Simulation summary

r2SCAN+rVV10 gives CsCu2NbTe4 [Pna21] an E_f of -0.59 eV/atom.

r2SCAN+rVV10 predicts that C7H6Cl2N2S [P-1] has an E_f of -0.10 eV/atom.

DFT (r2SCAN) predicts that Ni3AsSe [Pmc21] has an E_f of -0.24 eV/atom.

DFT (r2SCAN) gives MgZr5Zn6 [Immm] an E_f of -0.28 eV/atom.

DFT (r2SCAN) gives ScW [P4/nmm] an E_f of 0.14 eV/atom.

r2SCAN+U+rVV10 predicts that ZnIn2CrCl6 [Cm] has an E_f of -1.15 eV/atom.

DFT (r2SCAN) predicts that CsRb2Al3F12 [R-3m] has an E_f of -3.61 eV/atom.

DFT (r2SCAN) gives Au5Sn [Cmmm] an E_f of 0.02 eV/atom. In experiments on Au5Sn (ζ′, hcp, R32), the formation enthalpy is -34.8 kJ/mol.

DFT (r2SCAN) gives Ba4TiIr2O10 [Cmc21] an E_f of -2.46 eV/atom.

DFT (r2SCAN) gives Ce2CrIrP2O2 [P-4m2] an E_f of -2.16 eV/atom.

DFT (r2SCAN) gives YbZrAs2 [R-3m] an E_f of -1.51 eV/atom.

DFT (r2SCAN) gives RhPd5 [P4/mmm] an E_f of 0.02 eV/atom.

DFT (r2SCAN) gives Zr2TaMo [P4mm] an E_f of 0.01 eV/atom.

DFT (r2SCAN) predicts that Ni2MnAl [Fm-3m] has an E_f of -0.50 eV/atom. In experiments on Ni2MnAl (alloy, Pm-3m), the formation enthalpy is -128 kJ/mol (high-temperature direct reaction calorimetry).

DFT (r2SCAN) predicts that Sr2Ir3PtSi4 [P-4m2] has an E_f of -0.87 eV/atom.

DFT (r2SCAN) predicts that RhCu3Al6 [Pnnm] has an E_f of -0.36 eV/atom.